Calculated properties

Crystal, Space group, Case, Theory, Remark, Result, lab value
rhombohedral Cd2Zn3SSe4, R3m, -, HSE06 hybrid DFT, -, calculated bandgap 1.86 eV, -
orthorhombic InAl2PAs2, Imm2, at 1 GPa, r2SCAN meta-GGA, -, lattice parameter along the a axis 4.050 angstrom; lattice parameter b 12.10 angstrom; lattice constant c 5.726 angstrom; mass per unit volume 4.138 g/cm3; mean NN distance 2.415 angstrom; min. Al–1NN distance 2.353 angstrom, -
cubic Cs2SrZnBr6, Fm-3m, -, AM05+U, -, incompressibility 23 GPa, -
triclinic GaPSSe3, P1, +0.5% biaxial strain in the (001) plane, r2SCAN meta-GGA, -, "calculated direct gap E_g,dir 2.299 eV", -
cubic MgGdCu2, Fm-3m, -, GGA-PBEsol, -, electronic DOS in a window of about ±0.2 eV centered on the Fermi energy 0.776 states/eV per atom; mean Fermi speed 4.500 10⁵ m/s; spin polarization near E_F 0.06 %; Voigt–Reuss–Hill shear modulus 21.77 GPa; Young's modulus (Voigt–Reuss–Hill average) 59.55 GPa; c11 107.8 GPa, -
Cs2MgI3Cl, Immm, -, EV93, -, electron effective mass 0.50 m_e, -
orthorhombic KNa2CdH5, Immm, -, GGA-PBEsol, -, direction-averaged hole mass m_h (harmonic mean) 0.448 m_e; Voigt–Reuss–Hill shear modulus 15.75 GPa; Young's modulus (Voigt–Reuss–Hill average) 39.86 GPa; Poisson's ratio (Voigt–Reuss–Hill average) 0.265; polycrystalline P-wave velocity 4.361 km s⁻¹, -
L21 TiFe2Sn, -, -, r2SCAN meta-GGA, "doubtful: the run may have ended in a false, metastable or unconverged electronic or spin state", cell volume per atom 13.4 Å^3/atom, volume = 13.96 Å³/atom (diffraction)
rhombohedral LiSbTe2, R-3m, -, GGA-PBEsol, -, c33 50.03 GPa; c44 22.16 GPa; Poisson's ratio (Voigt–Reuss–Hill average) 0.244; polycrystalline P-wave velocity 3.319 km s⁻¹; v_t (polycrystal) 1.932 km s⁻¹; Debye temperature derived from elastic moduli 211.9 K, -
tetragonal BaGaAlSe4, P4/nbm, +0.75% biaxial strain in the (001) plane, rev-vdW-DF2, -, ΔE vs. the undeformed cell 0.542 meV per atom; mean in-plane stress (negative in compression) 0.437 GPa, -
Cd4ZnSe2Te3, R3m, -, AM05+U, doubtful: the gap is so narrow that the bands may be inverted, direction-averaged hole mass m_h (harmonic mean) 0.122 m_e, -
triclinic CuSnF6, P-1, -3% uniaxial strain along [010], HSE06 hybrid DFT, -, lattice parameter along the a axis 5.200 angstrom; lattice parameter b 5.210 angstrom; lattice constant c 5.441 angstrom; mass per unit volume 4.386 g/cm3; mean NN distance 1.934 angstrom; min. Cu–1NN distance 1.932 angstrom, -
Y2ZnFe3, R-3m, -, r2SCAN meta-GGA, doubtful, c44 29.94 GPa; Poisson's ratio (Voigt–Reuss–Hill average) 0.365; polycrystalline P-wave velocity 4.076 km s⁻¹; v_t (polycrystal) 1.879 km s⁻¹; Debye temperature derived from elastic moduli 243.5 K, -
CuAuSn, I4mm, -, GGA-PBEsol, -, softest optical mode frequency at q = 0 (negative if unstable) 87.12 cm^-1; ab-plane electron-phonon resistivity at 300 K 11.98 μΩ cm; phonon-limited resistivity along the c axis at 300 K 15.93 μΩ cm; total EPC strength λ 0.557; electron mean free path at 300 K 8.758 nm, -
orthorhombic Cs2Pd2CoS4, Fmmm, -, r2SCAN meta-GGA, -, cell volume per atom 26.4 Å^3/atom, -
Sn7Ge, Cm, -, HSE06 hybrid DFT, doubtful: it includes the strain energy of another functional's geometry, enthalpy of mixing ΔH_mix with respect to pure P63/mmc germanium and P63/mmc tin 26.62 meV per atom, -
tetragonal InAlPAs, P-4m2, -, M06-SX, -, "calculated direct gap E_g,dir 1.882 eV", -
monoclinic Cu2B2SSe3, C2, -, GGA-PBEsol, doubtful, ε(0) 10.6, -
tetragonal V3NbN4, I4/mmm, -, GGA-PBEsol, -, cell volume per atom 9.0 Å^3/atom, -
chalcopyrite-type CuPN2, -, -1.2% uniaxial strain along [001], r2SCAN meta-GGA, without LO-TO splitting, highest phonon wavenumber at q = 0 (without LO–TO splitting) 1024 cm^-1, -
CdMg3O4, R3m, -, HISS, -, "calculated direct gap E_g,dir 3.383 eV", -
SrMgNH, R3m, -, PBEsol+D3(BJ), -, ΔH_f -0.63 eV atom⁻¹, -
rhombohedral TlAlPAs, R3m, -, GGA-PBEsol, -, ΔH_f -0.12 eV atom⁻¹, -
rhombohedral KLaSTe, R3m, -, PET-MAD-S 1.6 (machine-learned potential), -, cell volume per atom 33.5 Å^3/atom, -
tetragonal IrCu3, I4/mmm, -, GGA-PBEsol, -, electronic DOS in a window of about ±0.2 eV centered on the Fermi energy 0.800 states/eV per atom; mean Fermi speed 2.391 10⁵ m/s; Voigt–Reuss–Hill shear modulus 62.99 GPa; Young's modulus (Voigt–Reuss–Hill average) 172.2 GPa; c11 253.3 GPa; c12 198.4 GPa, -
HfNiCuIn, F-43m, -2% biaxial strain in the (001) plane, HSE06 hybrid DFT, -, cell volume per atom 15.4 Å^3/atom, -
tetragonal Nb3TiCN3, P4mm, -, PET-OMAD-S (machine-learned potential), -, c44 107.4 GPa; Poisson's ratio (Voigt–Reuss–Hill average) 0.284; polycrystalline P-wave velocity 7.826 km s⁻¹; v_t (polycrystal) 4.299 km s⁻¹; Debye temperature derived from elastic moduli 653.6 K, -
rhombohedral Cs2KAl3Bi3H3, R3, -, WC, -, mixing enthalpy with respect to P3m1 CsAlBiH and P3m1 KAlBiH 1.992 meV per atom, -
monoclinic K4Li4Te3Se, Pm, -, GGA-PBEsol, -, ΔH_f -1.07 eV atom⁻¹, -
Ti4RuPtSi4, C2/m, -, rSCAN, -, calculated bandgap 0.00 eV, -
Cu2CdGeS3Te, Cm, -, r2SCAN meta-GGA, -, lattice parameter along the a axis 8.031 angstrom; lattice parameter b 7.993 angstrom; lattice constant c 6.673 angstrom; mass per unit volume 5.109 g/cm3; mean NN distance 2.350 angstrom; β angle of the conventional unit cell 125.6 deg, -
orthorhombic ScGaY2N4, Cmmm, -, GGA-PBEsol, -, softest optical mode frequency at q = 0 (negative if unstable) -130.1 cm^-1, -